Computed values

KNaHOCl (space group Pm, #6)
functional: HSE06 hybrid DFT
theoretical E_gap: 5.56 eV

NbCoMo4 (space group Cmm2, #35)
functional: r2SCAN meta-GGA
a: 3.237 Å
length of lattice vector b: 4.317 Å
c: 12.93 Å
mass density: 9.845 g/cm³
mean nearest-neighbour (NN) spacing: 2.588 Å
smallest first-neighbour distance of cobalt: 2.473 Å

Sc2BiO2 (space group I4/mmm, #139)
functional: r²SCAN-L
density of states N(E) averaged over approximately E_F ± 0.4 eV: 0.130 states/eV per atom

Sc2PBi (space group P63/mmc, #194), +1.5% (11-20) biaxial strain, out-of-plane dimension fixed
functional: r2SCAN meta-GGA
density of states N(E) averaged over approximately E_F ± 0.2 eV: 0.446 states/eV per atom
E(ε) − E(0): 5.961 meV/atom
mean in-plane stress σ_∥ (positive = tensile): 2.690 GPa

Ag2Ga2SSe3 (space group C2, #5)
functional: r²SCAN+D3(BJ)-ATM
theoretical E_gap: 1.06 eV

GaAl2N2Sb (space group Cm, #8)
functional: PET-MAD-S 1.6 (machine-learned potential)
G_VRH: 68.72 GPa
Hill Young's modulus E_H: 174.3 GPa
isotropic Poisson ratio (VRH): 0.268
aggregate compressional wave velocity V_P: 6.483 km s⁻¹
polycrystalline transverse sound velocity: 3.650 km s⁻¹
Debye temperature from elastic wave velocities: 493.8 K

ordered InSe0.5S0.5 (space group Pmn21, #31)
functional: r²SCAN+D3(BJ)
heat of formation: -0.70 eV per atom

AgGaSTe (space group I212121)
functional: r²SCAN+SOC
heat of formation: -0.46 eV per atom

Mg6Ti2NbPb3 (space group C2/m, #12)
functional: DFT (PBEsol)
lowest Γ-point phonon frequency excluding acoustic modes (imaginary reported as negative): 70.97 cm⁻¹

caesium silver bismuth bromide double perovskite, biaxial ε_∥ = +1%, (001) plane
functional: HSE06 hybrid DFT
theoretical E_gap: 2.18 eV
experimental value: unstrained Cs2AgBiBr6 (cubic double perovskite, Fm-3m): band gap = 2.22 eV (powder, UV-Vis absorption)

Na2GaF5 (space group P4/mmm, #123)
functional: r²SCAN+SOC
V/N: 14.3 Å³ per atom

VCrB2 (space group Amm2, #38), at p = 5 GPa
functional: HSE06 hybrid DFT
density of states N(E) averaged over approximately E_F ± 0.2 eV: 0.344 states/eV per atom
average Fermi velocity: 5.024 10⁵ m/s